DFT results

r²SCAN gives the (123) surface plane of CuAl$_2$PN$_4$ (space group I$\bar{4}$, No. 82) (remark: may be polar) a surface energy of 2.47 J m-2.
PBEsol predicts that Sc$_3$C$_2$ (space group Fddd, No. 70) has a maximum local moment m$_{max}$ of 0.09 Bohr magnetons, a saturation magnetic polarisation J$_s$ of 0.14 T and an absolute value of the spin polarization at E$_F$ of 54 %.
r2SCAN+rVV10 predicts that the (01$\bar{1}$2) surface plane of corundum-type V$_2$O$_3$ has an electron work function of 3.91 eV. In the lab, V2O3 (R-3c) shows a work function of 4.9 eV (photoemission spectroscopy).
r2SCAN+rVV10 predicts that LiAlC (space group F-43m) has a total magnetic moment per atom of 0.00 μB/atom.
r²SCAN gives Li$_2$IrO$_3$ (space group P2$_1$/m, No. 11) a computed band-gap energy of 0.50 eV. Measurements on Li2IrO3 (C2/m) find a band gap of 0.34 eV (optical conductivity onset).
PBEsol gives U$_5$Ge$_3$ (space group I4/mcm, No. 140) a theoretical density of 14.68 g cm⁻³, an energy above the convex hull of competing phases of 208 meV atom⁻¹ and a DOS at the Fermi level of 2.49 per eV per atom.
r²SCAN gives MgAl$_4$Sb$_5$ (space group I$\bar{4}$, No. 82) a theoretical density of 4.06 g cm⁻³, an energy above the convex hull of competing phases of 80 meV atom⁻¹, a cohesive energy (E$_{coh}$) of 3.10 eV/atom and a DOS at the Fermi level of 0.41 per eV per atom.
r²SCAN predicts that CoNi$_3$Pt$_2$ (space group P2/m, No. 10) has a modulus of rigidity of 98 GPa and an E-modulus of 255 GPa.
HSE06 gives RbCu$_2$TaTe$_4$ (space group Ama2, No. 40) a computed band-gap energy of 1.78 eV.
r2SCAN+rVV10 gives the (102) surface plane of LiMg$_2$InTe$_4$ (space group I$\bar{4}$, No. 82) a surface energy of 0.46 J m-2.
the study of adsorption in HSE06 (starting from r2SCAN's structures) predicts that the (001) surface plane of Ta$_2$Ru$_3$Zn$_2$ (space group I4/mmm, No. 139) has an E$_{ad}$ of O using HSE06 of 1.02 eV.
r²SCAN gives Y$_2$In$_4$O$_9$ (space group P$\bar{3}$c1, No. 165) an atomic volume of 13.3 Å3/atom.